First-principles data

As measured, LaMnO3 (Pnma) has a formation enthalpy of -1425 kJ/mol (298.15 K, experimental standard enthalpy). According to HSE06 hybrid DFT, LaMnO3 (Pnma, No. 62) has a formation energy from the elements of -2.81 eV/atom. According to r2SCAN+rVV10, Al2SnS4 (Pccn) has a formation energy from the elements of -1.02 eV/atom. According to r2SCAN meta-GGA, VWHg (Pbcm, No. 57) has a formation energy from the elements of 0.25 eV/atom. According to r2SCAN meta-GGA, KSr2SmS4 (Cmmm, No. 65) has a formation energy from the elements of -2.31 eV/atom. According to r2SCAN+rVV10, Pb8Tb18CoI18 (P-3m1) has a formation energy from the elements of -1.20 eV/atom. According to r2SCAN meta-GGA, TiRu2OsAl2 (P-3m1, No. 164) has a formation energy from the elements of -0.73 eV/atom. At the r2SCAN+U level, Ni(HCO2)2·2H2O (P2_1/c, No. 14) shows a formation energy from the elements of -1.09 eV/atom. At the r2SCAN meta-GGA level, Na2Ta5N8 (P2/c, No. 13) shows a formation energy from the elements of -1.15 eV/atom.